Compound, Symmetry, Case, Functional, Remark, Result, lab value
FeB-type HfB, "Pnma, #62", -, r2SCAN, -, DOS within ~0.2 eV of EF 0.385 states/eV per atom; shear modulus (VRH average) 177.1 GPa; isotropic Young's modulus in the Voigt–Reuss–Hill (VRH) scheme 413.6 GPa; ν (Hill average) 0.168; longitudinal wave speed cL in a polycrystal 6.027 km/s; polycrystalline transverse sound velocity 3.808 km/s, -
AuPd2Sn2Sb, R-3m, -, r2SCAN+SOC, doubtful, DOS within ~0.2 eV of EF 0.423 states/eV per atom, -
monoclinic RhAlCl6, "C2, #5", -, r2SCAN, doubtful: it includes the strain energy of another functional's geometry, E_form -1.32 eV atom⁻¹, -
monoclinic IBr, "P2_1/c, #14", -, rVV10, -, "crystallographic density Dx 4.700 g/cm³; mean distance to the closest neighbouring atom 2.688 Å; lattice parameter a 12.09 Å; b 4.368 Å; lattice parameter c 12.78 Å; ∠(a, c) of the conventional cell 120.0 deg", IBr (Cmc21): density 4.415 g/cm³ (273 K)
HgBi2F8, C2/m, -, PBEsol, -, harmonic mean of the directional hole effective masses 1.701 m0; shear modulus (VRH average) 18.40 GPa; isotropic Young's modulus in the Voigt–Reuss–Hill (VRH) scheme 47.13 GPa; ν (Hill average) 0.281; longitudinal wave speed cL in a polycrystal 2.828 km/s, -
wolframite-type MgWO4, P2/c, +1.6% biaxial strain in the (001) plane, r2SCAN, -, atomic volume 11.2 Å³ per atom, unstrained MgWO4 (P2/c): volume 10.98 Å³/atom (diffraction)
TaB3, C2/m, on the lattice of VB3, HSE03+SOC, -, DOS within ~0.2 eV of EF 0.075 states/eV per atom, -
rhombohedral KHBr2, "R-3m, #166", -, r2SCAN, -, me* 0.44 m0, -
rhombohedral CuTlO2, "R-3m, #166", -, r2SCAN, -, lattice parameter a 3.477 Å; lattice parameter c 17.51 Å; crystallographic density Dx 8.152 g/cm³; mean distance to the closest neighbouring atom 1.928 Å, -
Ca3WO6, C2/m, +3% uniaxial strain along [100], r2SCAN, -, atomic volume 13.3 Å³ per atom, unstrained Ca3WO6 (P21/c): volume 12.91 Å³/atom (diffraction)
orthorhombic SnS, "Pnma, #62", -, MS0, -, atomic volume 25.0 Å³ per atom, volume 24.54 Å³/atom (diffraction)
rhombohedral In4GaAsSb4, "R3m, #160", at a pressure of 3 GPa, PET-OMat-S (machine-learned potential), -, softest optical mode frequency at q = 0 (negative if unstable) 16.94 1/cm, -
monoclinic HfSnS4, "C2/m, #12", -, r2SCAN, doubtful: it includes the strain energy of another functional's geometry, E_form -1.11 eV atom⁻¹, -
YAg2, I4/mmm, -, PBEsol, -, atomic volume 20.5 Å³ per atom, -
cubic MnGa, "P2_13, #198", at a pressure of 15 GPa, HSE06, -, computed band gap 0.00 eV, -
tetragonal Mg4PdCu, "I422, #97", -, PBEsol, doubtful, DOS within ~0.2 eV of EF 0.459 states/eV per atom, -
cubic PdZn2, "Fm-3m, #225", in the unit cell of PdAl2, r2SCAN-L, -, DOS within ~0.2 eV of EF 0.308 states/eV per atom; mean carrier speed at the Fermi energy 11.04 10⁵ m/s, -
Hf2TiTe6, C2/m, -, r2SCAN+rVV10, -, "lattice parameter a 15.10 Å; b 3.906 Å; lattice parameter c 9.544 Å; crystallographic density Dx 7.270 g/cm³; mean distance to the closest neighbouring atom 2.826 Å; ∠(a, c) of the conventional cell 108.2 deg", -
orthorhombic Ru3WO8, "Immm, #71", -, HSE06, -, highest Γ-point phonon frequency of the simulation cell 896.7 1/cm, -
baddeleyite-type NbNO, P21/c, +1% biaxial strain in the (010) plane, r2SCAN+D3(BJ), -, computed minimum direct energy gap 2.252 eV, NbNO (P21/c): band gap 2.1 eV (film)
LiCu2SbS4, I-42m, -, BLYP, -, "highest Γ-point phonon frequency of the simulation cell 361.7 1/cm; E_mix (ref. Cu3SbS4 and Li3SbS4, both I-42m) 2.592 meV per atom", -
monoclinic SrCa3Se8, "P2, #3", -, PBEsol, -, E_form -1.30 eV atom⁻¹, -
tetragonal Fe4Al3Si, "P4/mmm, #123", -, r2SCAN, doubtful: it relaxed to a cell whose proportions differ from the given one's by over 8%, softest optical mode frequency at q = 0 (negative if unstable) 121.8 1/cm, -
MgZnTe2, P-4m2, -2.4% uniaxial strain along [001], PBEsol, -, strain energy Es 1.777 meV per atom; uniaxial stress σ (positive in tension) -0.717 GPa, -
monoclinic Ca2Zn3CdSe2Te4, "C2, #5", -, PBEsol, doubtful, ε(0) 10.2, -
FeAsS, P21/c, at 1.5 GPa, PBEsol, -, computed minimum direct energy gap 0.935 eV, FeAsS (P21/c) at ambient pressure: band gap 0.78 eV
monoclinic SnZnS2, "C2, #5", -, r2SCAN, -, computed minimum direct energy gap 1.828 eV, -
rock-salt GaTe, Fm-3m, -, PBEsol, -, atomic volume 24.3 Å³ per atom, GaTe (C2/m): volume 29.94 Å³/atom (diffraction)
Ag2GeSiSe4, Fmm2, -, PBEsol, -, bulk elastic modulus 47 GPa, -
Pb4CdSTe4, R-3m, +1% uniaxial strain along [1-100], HSE06, -, computed minimum direct energy gap 1.080 eV; strain energy Es 0.418 meV per atom; uniaxial stress σ (positive in tension) 0.416 GPa, -
cubic YAlF6, "Fm-3m, #225", -, HSE06, -, computed minimum direct energy gap 9.555 eV, -
rhombohedral Hf2TiSe6, "R-3, #148", +3% equibiaxial strain in (0001), r2SCAN+D3(BJ), without LO-TO splitting, highest phonon wavenumber at q = 0 (without LO–TO splitting) 230 1/cm, -